Calculated properties

ordered WS0.5Se1.5, sheet, +1% in-plane biaxial strain
functional: DFT-PBE
energy relative to the unstrained cell: 2.697 meV/atom
mean in-plane stress, positive in tension: 1.447 N/m

MnP-type PdSi (space group Pnma, no. 62)
functional: DFT-PBE
lattice constant a: 5.616 Å
lattice constant b: 3.473 Å
lattice constant c: 6.173 Å
density: 7.420 g/cm³
mean distance to the nearest neighbour: 2.456 Å
shortest distance from Pd to its first shell of neighbours: 2.456 Å
expt.: a = 5.65, b = 3.4, c = 6.15 Å (powder, X-ray diffraction, on the paper's own axes), density = 7.62 g/cm³ (MnP type, X-ray density)

KRbFe4As4 (space group Cmmm)
functional: SevenNet-l3i5 (machine-learned potential)
shear modulus (Hill average): 21.88 GPa
Young's modulus (Hill average): 57.03 GPa

Ta2W3CN4 (space group P3m1)
functional: PET-OMat-S (machine-learned potential)
shear modulus (Hill average): 185.6 GPa
Young's modulus (Hill average): 472.5 GPa
elastic constant C11: 616.9 GPa
elastic constant C12: 205.9 GPa
elastic constant C13: 204.2 GPa
elastic constant C33: 665.1 GPa

TiSi (space group Cmmm, no. 65)
functional: DFT-PBE
volume: 14.7 Å³ per atom

WCrAgS4 (space group P2/m, no. 10)
functional: DFT-PBEsol
density of states within about 0.2 eV of the Fermi level: 0.339 states/eV per atom
spin polarisation near the Fermi level: -24.55 %
largest spin moment on one atom: 2.077 μB

ordered Ge0.2Si0.8 (space group R3m, no. 160), ε_[11-20] = -1.5%, uniaxial
functional: DFT-PBEsol
mean transverse strain: 0.314 %

AlMn2Sb (space group P21, no. 4)
functional: LAK
net magnetic moment: 1.39 μB per atom